Simulation summary

r²SCAN+rVV10 gives a Ga3S(10-14) slab [R-3m, no. 166] a γ_surf of 0.55 J/m². r²SCAN+rVV10, from the Fermi surface predicts that Nb3C2 [P-3m1, no. 164] has a ⟨ħω_p⟩ of 4.28 eV. r²SCAN+rVV10 gives NaInGeSe4 [P21/c, no. 14] a magnetic moment per atom of 0.00 μB/atom. DFT-r2SCAN predicts that BiSc3Se2 [C2/c, no. 15] has a formation enthalpy of -1.44 eV atom⁻¹. DFT-r2SCAN gives a Sr6YSc(BO3)6(11-20) slab [R-3, no. 148] (remark: perhaps lowered by a distortion) a γ_surf of 1.01 J/m². DFT-r2SCAN gives CuSe2 [Pnnm] a shear modulus of elasticity of 28 GPa and a Young's modulus E of 74 GPa. PBEsol with the coupling to phonons gives Y3HgTe2 [Immm, no. 71] a linear specific heat coefficient of 7.86 mJ/(mol K²). Measurements on CuAlSe2 (I-42d) find a bulk modulus of 84 GPa (chalcopyrite). DFT-r2SCAN predicts that chalcopyrite CuAlSe2 has a bulk elastic modulus of 72 GPa. DFT-r2SCAN gives a Sc6CN2(20-1) slab [C2/m, no. 12] a γ_surf of 1.42 J/m². DFT-r2SCAN predicts that ZrRh2Cu [Fm-3m] has a formation enthalpy of -0.57 eV atom⁻¹. DFT-r2SCAN predicts that a Fe3Co2(0001) slab [R-3m, no. 166] has a work function φ of 4.00 eV. DFT-r2SCAN gives the (001) surface of CsIrP [P4/nmm] a γ_surf of 0.12 J/m². DFT-r2SCAN gives Ti6CN2 [P42/mnm, no. 136] a product λ⟨ω²⟩ of EPC constant and mean square phonon frequency in r2SCAN, with any SOC correction of 535 meV² and an α²F-weighted log-average phonon energy from r2SCAN, including any correction for SOC of 33.3 meV. DFT-r2SCAN predicts that LiGdCuTe4 [Pmm2, no. 25] (remark: the magnetic order is undecided) has a magnetic moment per atom of 0.00 μB/atom. In the lab, BaCu2Se2 (Pnma) shows an optical gap of 1.8 eV (roughly, at room temperature, by optical transmission and diffuse reflectance, on a polycrystal). TASK predicts that BaCu2Se2 [Pnma] has a theoretical energy gap of 1.56 eV. DFT-r2SCAN predicts that Ta2Mo2C3 [R-3m] has a bulk resistivity at room temperature of 25.1 μΩ·cm.